Computed values

Within r2SCAN, against HSE06's band edges, a Sn-for-Y substitution in YSc3O6 (Ia-3) is found to have an EC − ED of 1.07 eV, an acceptor level above the VBM of 4.34 eV and an ionization energy of the deepest defect level, measured from the nearer band edge of 1.07 eV. Within PET-MAD corrected by r2SCAN, by classical dynamics, NbP (I4_1md) (temperature: 1600) is found to have an average coefficient of linear thermal expansion between 300 K and 1600 K from MD simulations using a DFT-corrected machine-learning potential of 7.6 10⁻⁶/K. Within DFT-r2SCAN, LiZnPS4 (I-4) is found to have an incompressibility of 34 GPa. The (011) surface of SrCrO4 (P21/c) (no spin) was studied in DFT-r2SCAN, where its ionization potential equals 7.43 eV. Ca7Sn16NbO32 (Cm) was studied in DFT-r2SCAN, where its volume equals 15.2 Å3/atom. Within r2SCAN+U, the (101) surface of CuMnTe4O10 (P42/nbc) is found to have a surface formation energy of 0.66 J/m^2. RhPt7 (Fm-3m) was studied in DFT-r2SCAN, where its volume equals 15.2 Å3/atom. Mg2Nb2O7 (C2/m) was studied in DFT-HSE06, where its calculated lowest direct bandgap equals 5.13 eV and its calculated Eg (with SOC) equals 4.98 eV. Zn3As2O8 (Cmce) was studied in a learned potential, on a structure that the potential relaxed and DFT didn't, where its volume of the MLFF-optimized structure without DFT optimization equals 10.78 Å3/atom, its ΔEf with both energy and relaxation from an ML potential instead of DFT equals -1.682 eV per atom and its MLIP energy above competing phases (MLIP-relaxed structure, no DFT relaxation) equals 18 meV/atom. In experiments on Zn3As2O8 (P21/c), the volume is 13.25 Å³/atom (diffraction). Within DFT-r2SCAN, URuGa5 (P4/mmm) is found to have a magnetic moment per atom of 0.00 Bohr magnetons per atom. Within r2SCAN+rVV10, ordered InTe0.5Se0.5 (P-6m2) is found to have an incompressibility of 25 GPa. Within DD-r2SCANH with spin-orbit coupling, ordered PtSe0.25S0.75 (P-4m2) is found to have a smallest vertical gap relative to the band gap Eg, both from DD-r2SCANH of 0.00 eV.